- orthorhombic Ni5Co6Ir in Cmmm, #65, under uniaxial strain of +1.5% in the [001] direction: r2SCAN meta-GGA atomic volume 11.1 Å³/atom
- Co2PtPd in P4/nmm: DFT (PBEsol) lowest optical-branch frequency at the BZ center (negative for an imaginary mode) 59.50 1/cm
- rhombohedral Cu2Ir7Sr3 in R-3m, #166, at 2.5 GPa: DFT-LDA (remark: doubtful) D(E) averaged from about 0.4 eV below to about 0.4 eV above EF 1.003 states/eV per atom
- rhombohedral ordered Cd0.4Zn0.6S0.6Se0.4 in R-3m, #166: r2SCAN meta-GGA density ρ 5.945 g/cm³, average nearest-neighbor distance 2.620 angstrom, lattice parameter a 3.751 angstrom, unit-cell edge length c 46.42 angstrom, avg. NN distance at the Zn site (6 neighbors) 2.600 angstrom
- cubic InCuC4N4 in P-43m, #215: DFT-LDA (remark: doubtful) directionally averaged hole effective mass (harmonic mean) 7.274 m_e
- orthorhombic Fe2ZnO4 in Imma, #74: HSE06 hybrid DFT bulk elastic modulus 194 GPa; vs lab value: Fe2ZnO4 (Fd-3m): bulk modulus = 174 GPa (powder, synchrotron X-ray diffraction in He or Ne)
- trigonal SnAl2SrBa2Se9 in P-3m1, #164: DFT (PBEsol) D(E) averaged from about 0.4 eV below to about 0.4 eV above EF 0.560 states/eV per atom
- rhombohedral Hf3Si3N8 in R3, #146: PET-OMat-S (machine-learned potential) (remark: without LO-TO splitting) highest-frequency Γ mode without LO–TO splitting 900 1/cm